| Crystal | Symmetry | System | Method | Remark | Result | measured |
|---|---|---|---|---|---|---|
| TaW7 | P2/m | -0.75% uniaxial strain along [001] | PET-OMat-S (machine-learned potential) | - | volume per atom 16.3 Å^3/atom | - |
| KLuAlTaO6 | P4mm | - | MACE-MPA-0 (machine-learned potential) | - | volume per atom 11.8 Å^3/atom | - |
| tetragonal germania | - | +1% biaxial strain in the (100) plane | rigid-ion Morse (force field) | - | volume per atom 9.5 Å^3/atom | unstrained GeO2 (P42/mnm): volume 9.23 Å³/atom (diffraction) |
| MgZrO3 (magnesium zirconate) | R-3 | at 3 GPa | rigid-ion Morse (force field) | - | volume per atom 11.7 Å^3/atom | - |
| Bi2SeTe2 | - | 2D form | HSE06@PBE | - | theoretical energy gap 1.48 eV | - |
| ZnIn2Te4 | I-4 | at 3 GPa | PBEsol | without LO-TO splitting | maximum zone-center phonon frequency (no LO-TO splitting) 201 1/cm | ZnIn2Te4 (I-4) at ambient pressure: highest zone-centre phonon 171 cm⁻¹ (far-infrared reflectivity) |
| Mg3ZnO4 | Pm-3m | at 5 GPa | GW (G₀W₀@PBE) | - | theoretical energy gap 4.69 eV | - |
| ZrMoCN | P3m1 | - | PET-MAD-S 1.6 (machine-learned potential) | - | minimum optical phonon frequency ω_min at the Γ point (imaginary modes negative) 137.8 1/cm | - |
| Ni3In3Sb2 | Pmm2 | - | PBEsol | doubtful: it includes the strain energy of another functional's geometry | formation energy from the elements 0.07 eV per atom | - |
| WMoS3Se | P3m1 | - | PBE+D3(BJ) | - | volume per atom 17.9 Å^3/atom | - |
| In2GaSb3 | Pm | +1.5% uniaxial strain along [001] | PBE | - | longest center-to-vertex distance in the In coordination polyhedron 2.900 Å; average transverse strain -0.304 % | - |
| Sr2ZrTiO6 | Fm-3m | - | SevenNet-0 (machine-learned potential) | - | volume per atom 13.5 Å^3/atom | - |
| Sc2InGaO6 | P-3m1 | - | PBEsol | - | hole conductivity effective mass (directional harmonic mean) 0.653 m0 | - |
| 14H-SiC | P3m1 | -2.4% biaxial strain in the (0001) plane | PBEsol | - | elastic strain energy 24.72 meV/atom; mean biaxial stress (tension positive) -15.76 GPa | - |
| CsCdCl3 (cesium cadmium chloride) | Pm-3m | on the lattice of CsCdBr3 | SevenNet-0 (machine-learned potential) | - | GH 7.27 GPa; E_VRH 18.35 GPa; elastic stiffness coefficient c11 21.51 GPa; elastic stiffness coefficient c12 8.44 GPa; elastic stiffness coefficient c44 7.81 GPa; polycrystalline Poisson's ratio ν (Hill average) 0.261 | - |
| ZrTiN2Cl2 | Pmm2 | - | LDA | doubtful | average electron effective mass 0.41 m0 | - |
| MgSnO3 (magnesium metastannate) | R3m | -2% biaxial strain in the (0001) plane | optB88-vdW | - | elastic strain energy 12.22 meV/atom; mean biaxial stress (tension positive) -7.273 GPa | - |
| Hf2W5N7 | C2/m | - | PET-OMAD-S (machine-learned potential) | without LO-TO splitting | maximum zone-center phonon frequency (no LO-TO splitting) 667 1/cm | - |
| FeSbAs | Pmn21 | - | LDA | without LO-TO splitting | maximum zone-center phonon frequency (no LO-TO splitting) 321 1/cm | - |
| LuMn6Pb6 | P6/mmm | - | PBE | - | volume per atom 20.7 Å^3/atom | - |
| tetrataenite (NiFe) | - | -1.5% uniaxial strain along [001] | PBE | - | average transverse strain 0.500 % | - |
| In3GaAlP2As3 | Cm | - | PBEsol | - | volume per atom 24.8 Å^3/atom | - |
| ZrCr2N3 | P-3m1 | - | PBEsol | doubtful | maximum local spin moment 2.074 μ_B | - |
| Mo4S7Se | P3m1 | - | PBE+D3(BJ) | - | hole conductivity effective mass (directional harmonic mean) 0.943 m0 | - |
| YLuSi2O7 | C2/m | - | r2SCAN | - | formation energy from the elements -3.54 eV per atom | - |
| 1T-niobium ditelluride | P-3m1 | -3% biaxial strain in the (0001) plane | PBE+D3(BJ) | - | volume per atom 24.3 Å^3/atom | unstrained NbTe2 (C2/m): volume 26.20 Å³/atom (diffraction) |
| Mg2SSe | R3m | - | PBE | - | volume per atom 24.9 Å^3/atom | - |
| NbWMo2S8 | Cm | -1.2% uniaxial strain along [010] | LDA | doubtful: the average over energy may be far from the value at the Fermi level itself, and can even change the other way | average DOS within approximately ±0.4 eV of the Fermi level 0.239 states/eV per atom | - |
| Lu4CoSn8 | Pmm2 | +1% biaxial strain in the (001) plane | r2SCAN | - | average DOS within approximately ±0.4 eV of the Fermi level 0.472 states/eV per atom; elastic strain energy 1.642 meV/atom; mean biaxial stress (tension positive) 1.258 GPa | - |
| Ir2Pd | I4/mmm | +1.6% biaxial strain in the (001) plane, other dimensions held | PBEsol | without LO-TO splitting | maximum zone-center phonon frequency (no LO-TO splitting) 186 1/cm | - |
| Ta2Mo2GeSi7 | Imm2 | - | r2SCAN | - | volume per atom 14.2 Å^3/atom | - |
| SnO (tin monoxide) | - | 2D form, on the lattice of CdO | HSE06 | - | theoretical energy gap 2.88 eV | - |